{"formula": "orthorhombic Ba2Ta2O7", "sg": "No. 74", "case": "ε_biax = +0.75% in the (010) plane", "xc": "r²SCAN", "volume per atom [A^3/atom]": 15.0}
{"formula": "trigonal GaAlNP", "sg": "No. 156", "case": "ε_biax = -3% in the (0001) plane", "xc": "PET-OMat-S+D3(BJ) (machine-learned potential)", "volume per atom [A^3/atom]": 14.3}
{"formula": "CdZn3O4", "sg": "Pm", "xc": "MACE-MPA-0 (machine-learned potential)", "volume per atom [A^3/atom]": 13.4}
{"formula": "hexagonal ZrMoS4", "sg": "No. 187", "case": "ε_biax = +3% in the (0001) plane", "xc": "rev-vdW-DF2", "volume per atom [A^3/atom]": 20.8}
{"formula": "monoclinic magnesium metavanadate", "sg": "No. 12", "case": "-1.6% axial strain in the [100] direction", "xc": "PET-MAD-S 1.6 (machine-learned potential)", "volume per atom [A^3/atom]": 13.1, "expt.": "unstrained MgV2O6 (C2/m): volume 11.28 Å³/atom (diffraction)"}
{"formula": "rhombohedral Ni2Cu3Al2", "sg": "No. 160", "xc": "EAM (force field)", "remark": "doubtful: it relaxed to a cell whose proportions differ from the given one's by over 8%", "volume per atom [A^3/atom]": 12.9}
{"formula": "cadmium telluride", "case": "ε_biax = +2.4% in the (001) plane", "xc": "bond-order (force field)", "volume per atom [A^3/atom]": 34.8, "expt.": "unstrained CdTe (F-43m): volume 34.01 Å³/atom (diffraction)"}
{"formula": "orthorhombic Zr2CN", "sg": "No. 59", "xc": "DFT-LDA", "volume per atom [A^3/atom]": 12.1}
{"formula": "rhombohedral ordered Ge0.25Si0.75", "sg": "No. 160", "case": "ε_biax = +0.75% in the (0001) plane", "xc": "Tersoff (force field)", "volume per atom [A^3/atom]": 20.9}
{"formula": "Fe2SeTe", "sg": "P-6m2", "xc": "GGA-PBEsol", "remark": "doubtful", "volume per atom [A^3/atom]": 16.1}
{"formula": "cubic hafnium phosphide", "sg": "No. 225", "xc": "GGA-PBE", "volume per atom [A^3/atom]": 17.9}
{"formula": "orthorhombic Sn2CSi5", "sg": "No. 35", "case": "-0.75% axial strain in the [010] direction", "xc": "GGA-PBE", "volume per atom [A^3/atom]": 20.7}